1. pyrite-type zinc peroxide: AM05 calculated VBM–CBM gap 2.13 eV [lab value: ZnO2 (Pa-3): band gap 4.6 eV (nanostructure, optical absorption)]
2. Hg2SiTe4 (space group I-42m): HSE06 calculated VBM–CBM gap 1.39 eV
3. FrNa<sub>2</sub>TaO<sub>4</sub> (space group No. 121): HSE06 calculated VBM–CBM gap 4.85 eV
4. LuSb2O4Cl (space group P4/mmm): MS0 calculated VBM–CBM gap 1.06 eV
5. HfNi<sub>6</sub>Sn (space group No. 123): HSE06 calculated VBM–CBM gap 0.00 eV
6. Sn<sub>3</sub>Ge<sub>2</sub>Si<sub>3</sub> (space group No. 156), at 1 GPa: HISS calculated VBM–CBM gap 0.00 eV
7. TaMoAu (space group No. 65): HSE06 calculated VBM–CBM gap 0.00 eV
8. Mn<sub>2</sub>B (dimanganese boride) (space group No. 140), using the Co<sub>2</sub>B cell parameters: HSE06 calculated VBM–CBM gap 0.00 eV [lab value: unstrained Mn2B (phase not stated): band gap 0 eV (a metal, no gap)]
9. Sc2PbSnO6 (space group R-3): HSE06 calculated VBM–CBM gap 4.46 eV
10. BaRh<sub>2</sub>GeAs (space group No. 107), biaxial ε<sub>∥</sub> = +3%, (001) plane: HISS+SOC calculated VBM–CBM gap 0.00 eV
11. Ti<sub>3</sub>Ge (space group No. 139): PBEsol calculated VBM–CBM gap 0.00 eV
12. GaVO4 (space group I-4): PBEsol calculated VBM–CBM gap 3.41 eV
13. MgPd<sub>2</sub>Sb (space group No. 225): WC calculated VBM–CBM gap 0.00 eV
14. CuPdAu<sub>7</sub> (space group No. 149): PBEsol calculated VBM–CBM gap 0.00 eV
15. CaCuO2 (space group P4/mmm), -0.8% biaxial strain in the (110) plane: WC calculated VBM–CBM gap 0.00 eV [lab value: unstrained CaCuO2 (P4/mmm): band gap 1.5 eV]
16. CaCd2ZnSe4 (space group R3m), at 1 GPa: HSE06 calculated VBM–CBM gap 1.80 eV
17. HfZrPtSe6 (space group P3m1): r2SCAN+D3(BJ) calculated VBM–CBM gap 0.29 eV
18. LaI<sub>3</sub> (lanthanum iodide) (space group No. 63): HSE06+D3(BJ) calculated VBM–CBM gap 2.42 eV [lab value: band gap 3.3 eV]
19. Fe<sub>2</sub>Ni (space group No. 227): PBEsol calculated VBM–CBM gap 0.00 eV
20. RhIr<sub>2</sub>Al<sub>3</sub> (space group No. 123), using the RhNi<sub>2</sub>Al<sub>3</sub> cell parameters: rSCAN calculated VBM–CBM gap 0.00 eV
21. InSbS<sub>3</sub> (space group No. 12): sX-LDA calculated VBM–CBM gap 1.36 eV
22. LaIr<sub>2</sub>B<sub>2</sub> (space group No. 70): HISS calculated VBM–CBM gap 0.00 eV
23. Li2YSbTeSe3 (space group Pm): HSE06 calculated VBM–CBM gap 1.49 eV
24. CuNbGe (space group No. 139): HSE06 calculated VBM–CBM gap 0.00 eV
25. Rb<sub>2</sub>AuH<sub>5</sub> (space group No. 107), biaxial ε<sub>∥</sub> = +1.2%, (001) plane: HISS+SOC calculated VBM–CBM gap 2.93 eV
26. NaLaAuP (space group No. 216): HSEsol calculated VBM–CBM gap 0.58 eV
27. Ba2Ga2O5 (space group Imma): HSE06 calculated VBM–CBM gap 2.86 eV
28. TaZrB<sub>4</sub> (space group No. 191): LDA calculated VBM–CBM gap 0.00 eV
29. Sr<sub>2</sub>AgCuSe<sub>4</sub> (space group No. 12): HSE12 calculated VBM–CBM gap 0.77 eV
30. Ag<sub>2</sub>AuTlTiSe<sub>4</sub> (space group No. 111), using the Ag<sub>2</sub>AuTlTiS<sub>4</sub> cell parameters: HSE12 calculated VBM–CBM gap 2.14 eV
31. HfWS2Te2 (space group P3m1): vdW-DF calculated VBM–CBM gap 0.00 eV
32. Hf<sub>3</sub>W<sub>3</sub>Ge<sub>2</sub>Si (space group No. 189), using the Ti<sub>3</sub>W<sub>3</sub>Ge<sub>2</sub>Si cell parameters: LDA calculated VBM–CBM gap 0.00 eV